First-principles data

According to PBE, the (001) surface plane of fcc Ni (8.8 Å thick film) has a surface energy of 2.22 J/m². In experiments on Ni (Fm-3m), the mean surface energy is 1.82 J/m². At the PBE+D3(BJ) level, Bi$_2$SeSCl$_2$ (space group Pmc2$_1$, no. 26) shows a volume of 26.5 Å³ per atom. At the PBE level, the (100) surface plane of t-HfO$_2$ (8.9 Å thick film) shows an electron affinity of 1.87 eV. In experiments on HfO2 (phase not stated), the electron affinity is 2.7 eV. At the r2SCAN level, the neutral oxygen vacancy (4-fold site) in KLiTa$_2$O$_6$ (space group R3, no. 146) (30-atom simulation cell) shows a mean outward shift of the defect site's first shell of neighbours of 0.104 Å and a largest shift of a host atom of 0.880 Å. At the r2SCAN level, neutral antisite selenium on the sulfur sublattice in SnGeSSe (space group R3m, no. 160) (28-atom simulation cell) shows a theoretical widest gap near the Fermi level of 0.379 eV and a theoretical gap between filled and empty levels of 0.379 eV. At the PBE0 level, substitutional sodium on the barium site in tetragonal BaO$_2$ (space group I4/mmm, no. 139) (sublattice concentration 1/8) shows a theoretical widest gap near the Fermi level of 4.054 eV and a theoretical gap between filled and empty levels of 0.000 eV. At the PBEsol level, CoAg (space group R-3m, no. 166) shows a magnetic moment of 0.88 μB per atom. At the TPSS level, substitutional mercury on the gold site in AuBeSb (space group Cmc2$_1$, no. 36) (sublattice concentration 1/8) (remark: doubtful: it includes the strain energy of another functional's geometry) shows a substitution energy of 1.01 eV. According to PET-MAD-S 1.6 (machine-learned potential), the (100) surface plane of PdAu$_3$ (space group C2/m, no. 12) (4.7 Å thick film) has a surface energy of 1.08 J/m². According to PBE, the (110) surface plane of WNi (space group P4/mmm, no. 123) (7.5 Å thick film) has a density of states within about 0.2 eV of the Fermi level of 0.920 states/eV per atom. According to LDA, In4AlGaAs6 (space group Cm) (remark: doubtful: it includes the strain energy of another functional's geometry) has an energy of mixing from In2GaAs3 and In2AlAs3 in the Imm2 structure of 0.544 meV/atom. At the PW91 level, the (010) surface plane of SrPb (space group Cmcm, no. 63) (18.6 Å thick film) shows a density of states within about 0.2 eV of the Fermi level of 0.434 states/eV per atom. According to vdW-DF-cx, HfZrTi$_2$O$_8$ (space group P422, no. 89) has an electron effective mass of 3.11 electron masses. At the PBE0 level, Co3O4 (space group Fd-3m) shows a theoretical widest gap near the Fermi level of 3.913 eV, a theoretical gap between filled and empty levels of 3.913 eV and a largest spin moment on one atom of 2.651 μB. Experimentally, it has an ordered moment of 3.02 μB (normal spinel, for Co). According to PBE+U, Sr$_2$TiSnO$_6$ (space group Fm-3m, no. 225) has a volume of 13.2 Å³ per atom. According to vdW-DF-C09, S-site Br (next to 3 V) in WVS4 (space group P-6m2, No. 187) (6.25% Br-doped) has a density of states within about 0.4 eV of the Fermi level of 0.311 states/eV per atom, a net spin moment of the cell of 0.001 μB and a largest spin moment on one atom of 0.001 μB. At the r2SCAN+rVV10 level, substitutional phosphorus on the selenium site (next to 3 W) in NbWSe$_4$ (space group P-6m2, no. 187) (x_P = 6.25%) shows a density of states within about 0.4 eV of the Fermi level of 0.438 states/eV per atom. At the PBE level, the (100) surface plane of Pd$_2$GaSb (space group Pmn2$_1$, no. 31) (3.7 Å thick film) shows a work function of 4.41 eV. At the PBEsol level, substitutional antimony on the niobium site (site 2 of 2) in TaNb$_3$C$_4$ (space group P-6m2, no. 187) (sublattice concentration 1/12) shows a density of states within about 0.4 eV of the Fermi level of 0.347 states/eV per atom. According to PW91, substitutional gallium on the silicon site (next to 2 Nb, 6 Si and 4 Ta) in NbTaSi$_2$ (space group Pmm2, no. 25) (x_Ga = 25%) has a density of states within about 0.4 eV of the Fermi level of 0.422 states/eV per atom. At the PW91 level, the (110) surface plane of chalcopyrite CdGeAs$_2$ (4.3 Å thick film) shows a theoretical smallest direct gap of 0.959 eV. In the lab, bulk CdGeAs2 (I-42d) shows a band gap of 0.53 eV (0 K). At the r2SCAN level, Sc3Ga2Al3N8 (space group Pm) shows an electron effective mass of 0.31 electron masses. According to Tersoff (force field), zinc-blende GaN has a volume of 11.4 Å³ per atom. Experimentally, GaN (P63mc) has a volume of 11.52 Å³/atom (diffraction). At the PET-OMAD-S+D3(BJ) (machine-learned potential) level, NaBiO$_2$ (space group C2/c, no. 15) shows a volume of 14.5 Å³ per atom. As measured, it has a volume of 15.60 Å³/atom (diffraction). At the rev-vdW-DF2 level, the (110) surface plane of chalcopyrite MgGeP$_2$ (4.1 Å thick film) shows an ionization energy of 5.79 eV. At the PBE+D3(BJ) level, Bi substituting for Ta in TaMoS4 (space group P-6m2) (1 in 4) shows a lattice constant a of 3.293 Å, a lattice constant c of 12.00 Å, a mean distance from the doped site to its 6 nearest neighbours of 2.662 Å and a change in volume per atom of 4.125 %. At the PBE level, HfGa (space group P-6m2, no. 187) shows a formation energy of -0.25 eV per atom. At the PBE level, the (11-20) surface plane of Al$_5$PAs$_4$ (space group R3m, no. 160) (4.0 Å thick film) shows an electron affinity of 3.71 eV. According to HSE06@PBE, a (110) thin film of NaLaO$_2$ (film thickness ~8 Å) has an ionization energy of 4.43 eV. At the r2SCAN+D3(BJ) level, BiSbSeTe2 (space group Pm) shows a theoretical smallest direct gap of 0.222 eV. According to PBE, the (100) surface of MnP-type IrSi (space group Pnma) (11.1 Å film) has a mean distance to the nearest neighbour of 2.395 Å, a distance between the film's outermost nuclei of 10.03 Å and a shortest distance between two atoms of 2.362 Å. According to PBEsol, the (100) surface of Co2NiAl (space group I4/mmm) (7.1 Å film) has a magnetic moment of 0.78 μB per atom.